Computed values

Within MACE-MPA-0 (machine-learned potential), LaBiScAlO₆ in #85 is found to have an average volume per atom of 12 Å³/atom. Within PET-OMat-S (machine-learned potential), clausthalite (PbSe) (+1.6% biaxial strain in the (001) plane) is found to have an average volume per atom of 31 Å³/atom. Experimentally, unstrained PbSe (Fm-3m) has a volume of 28.67 Å³/atom (298 K, diffraction). AuCd in #194 was studied in PBEsol, where its average volume per atom equals 22 Å³/atom. Experimentally, AuCd (Pm-3m) has a volume of 18.30 Å³/atom (diffraction). Within PBE+D3(BJ), Sn2S3Se in P3m1 is found to have an average volume per atom of 23 Å³/atom. Within GFN1-xTB (tight binding), Pb₅SeTe₄ in #166 (-1.5% uniaxial strain along [11-20]) is found to have an average volume per atom of 29 Å³/atom. Within r2SCAN, Ga₃AsP₂O₁₂ in #5 (+0.8% biaxial strain in the (001) plane) is found to have an average volume per atom of 13 Å³/atom. Within PBE, ZB InP (+1% biaxial strain in the (001) plane) is found to have an average volume per atom of 27 Å³/atom. Experiment gives unstrained InP (F-43m) a volume of 25.41 Å³/atom (diffraction). Within PET-OMAD-S (machine-learned potential), CaHBr in #194 is found to have an average volume per atom of 18 Å³/atom. Measurements on CaHBr (P4/nmm) find a volume of 19.62 Å³/atom (diffraction).